Simulation summary

## Mg4Sc5Rh in P4/mmm, No. 123, (101) face, film thickness 9.6 Å
DFT-HSE06 results
calculated band-gap energy: 0.00 eV

## Na in Im-3m, (111) surface, 9.6 Å film
DFT-r2SCAN results
calculated band-gap energy: 0.00 eV
measured: bulk Na (bcc, Im-3m): band gap = 0 eV (a metal, no gap)

## PtPd3 in P-6m2, No. 187, (11-20) face, film thickness 5.5 Å
DFT-HSE06 results
calculated band-gap energy: 0.00 eV

## SrY2O4 in Fd-3m, No. 227
DFT-r2SCAN results
calculated band-gap energy: 4.34 eV
measured: SrY2O4 (Pnma): band gap = 6.1 eV (vacuum-ultraviolet reflectance)

## ScPtPdIn in F-43m, No. 216, (110) face, film thickness 9.2 Å
BLYP results
calculated band-gap energy: 0.00 eV

## In2HfSiO7 in Cm, No. 8, (010) face, film thickness 13.2 Å
DFT-HSE06 results
calculated band-gap energy: 4.21 eV

## In2SeS in Imm2, No. 44, free-standing 2D crystal, 2 layers thick
PBEsol+D3(BJ) results
calculated band-gap energy: 1.24 eV

## NiAs-type NbS in P63/mmc, No. 194, (10-10) face, film thickness 16.9 Å
HSE12s results
calculated band-gap energy: 0.00 eV